rev-vdW-DF2 gives orthorhombic ordered W₀.₂₅Mo₀.₇₅Te₂ (Pmm2, orthorhombic) (uniaxially strained by -1% along [001]) a mean atomic volume of 25.2 Å³/atom.
DFT-r2SCAN gives TiMoC (R3m) a mean atomic volume of 12.7 Å³/atom.
DFT-PBE gives tetragonal VHfO₄ (I-4m2, tetragonal) (-3% (001) biaxial strain) a mean atomic volume of 12.4 Å³/atom.
Experiment gives VS (P63/mmc) a volume of 14.21 Å³/atom (diffraction). DFT-PBEsol predicts that cubic VS (Fm-3m, cubic) (remark: not the ground state) has a mean atomic volume of 14.0 Å³/atom.
As measured, SiO2 (C2/c) has a volume of 17.22 Å³/atom (diffraction). PBE+D3 predicts that monoclinic SiO₂ (C2/c, monoclinic) has a mean atomic volume of 13.0 Å³/atom.
DFT-r2SCAN predicts that monoclinic In₂AuNi (C2/m, monoclinic) has a mean atomic volume of 19.7 Å³/atom.
DFT (LDA) gives trigonal In₂PdSi₂ (P-3m1, trigonal) a mean atomic volume of 19.8 Å³/atom.
PET-MAD-S 1.6 (machine-learned potential) predicts that rhombohedral TaBiBa₂O₆ has a mean atomic volume of 15.7 Å³/atom.
DFT-PBEsol gives Pb2YInSe5 (Cmc21) a mean atomic volume of 26.7 Å³/atom.
DFT (LDA) gives Cd5SeTe4 (I-4) (+3% uniaxial strain along [110]) a mean atomic volume of 32.4 Å³/atom.
DFT-PBEsol gives orthorhombic Ti₂ScAuO₆ (Pmm2, orthorhombic) a mean atomic volume of 11.9 Å³/atom.
PET-OMat-S+D3(BJ) (machine-learned potential) predicts that monoclinic ordered Hf₀.₇₅Zr₀.₂₅Se₂ (C2/m, monoclinic) has a mean atomic volume of 24.3 Å³/atom.
DFT-PBEsol gives tetragonal Fe₃Mn (P4/mmm, tetragonal) a mean atomic volume of 10.8 Å³/atom.
Experiment gives Co2B (I4/mcm) a volume of 8.85 Å³/atom (diffraction). PET-OMat-S (machine-learned potential) predicts that Co2B (I4/mcm) has a mean atomic volume of 8.7 Å³/atom.
DFT-PBEsol gives GaAlO3 (Cm) a mean atomic volume of 10.0 Å³/atom.
DFT-PBE gives La2PbSnO6 (R-3) a mean atomic volume of 16.5 Å³/atom.
Measurements on unstrained Y2O3 (Ia-3) find a volume of 14.87 Å³/atom (diffraction). MACE-MPA-0 (machine-learned potential) gives A-type Y2O3 (P-3m1) (+1% biaxial strain in the (11-20) plane) a mean atomic volume of 14.0 Å³/atom.
PET-OMat-S (machine-learned potential) gives monoclinic HfLi₂O₃ (C2/m, monoclinic) a mean atomic volume of 10.3 Å³/atom.
rigid-ion Morse (force field) gives monoclinic ordered Mg₀.₂₅Zn₀.₇₅O (Cm, monoclinic) a mean atomic volume of 11.7 Å³/atom.
In the lab, ZnS (F-43m) shows a volume of 20.51 Å³/atom (diffraction). DFT-r2SCAN gives cubic ZnS a mean atomic volume of 19.6 Å³/atom.
DFT-r2SCAN predicts that tetragonal ordered Hf₀.₅Zr₀.₅O₂ (P-4m2, tetragonal) (-1.2% (001) biaxial strain) has a mean atomic volume of 10.9 Å³/atom.
DFT-PBE gives monoclinic AlGaSe₃ (C2/m, monoclinic) (under 0.5 GPa pressure) a mean atomic volume of 22.9 Å³/atom.
DFT (LDA) gives orthorhombic PdIrSi₂ (Pmc2₁, orthorhombic) a mean atomic volume of 14.2 Å³/atom.
EAM (force field) gives trigonal CuNiMo (P3m1, trigonal) a mean atomic volume of 13.7 Å³/atom.